We ran PET-OMat-S+D3(BJ) (machine-learned potential) on CsAuSe3 [C2/c] and found that its V/N is 30.6 Å³ per atom. When CsAuSe3 (C2/c) is measured, the volume is 31.67 Å³/atom (diffraction).
When a neutral phosphorus vacancy (V<sub>P</sub>) (site 5 of 6) in As2 Ga3 In5 P6 [Pm, no. 6] (32-atom simulation cell, with respect to the elemental phases) is calculated with MS0 (remark: doubtful: it includes the strain energy of another functional's geometry), the energy of formation is 2.48 eV.
When a (110)-oriented chalcopyrite BeGeN<sub>2</sub> surface (thickness t = 5.9 Å) is calculated with GGA-PBEsol, the E<sub>vac</sub> − E<sub>VBM</sub> is 6.04 eV.
When a (010)-oriented double perovskite Ca<sub>2</sub>CoTeO<sub>6</sub> surface (thickness t = 8.4 Å) is calculated with HSE, the magnetization M is 0.37 μ_B/atom.
We ran r²SCAN on a neutral aluminum vacancy (V<sub>Al</sub>) in Al1 In5 P5 Sb1 [P3m1, no. 156] (48-site supercell) and found that its average nearest-neighbor outward relaxation at the defect site is 0.083 angstrom and its maximum atomic displacement in the host lattice is 0.321 angstrom.
When neutral antimony on the scandium site (Sb<sub>Sc</sub>) (3-fold site) in C2 Sb1 Sc3 [P6<sub>3</sub>/mmc, no. 194] (36-atom simulation cell, with respect to the elemental phases) is calculated with r²SCAN, the energy of formation is 2.30 eV.
When a (10-10)-oriented Ga2 La1 Pd2 Sc1 surface [P-3m1, no. 164] (thickness t = 3.8 Å) is calculated with HSE03+SOC (remark: doubtful), the average DOS within approximately ±0.2 eV of the Fermi level is 0.998 states/eV per atom.
We ran GGA-PBEsol on a (110)-oriented slab of Ga2 Pd1 Ru1 (approx. thickness 9 Å, Sn instead of the outermost Ga) and found that its mean nearest-neighbour distance is 2.576 angstrom, its out-of-plane distance between the outermost atoms is 7.242 angstrom and its substituent–host nearest-neighbor distance in the film is 2.639 angstrom.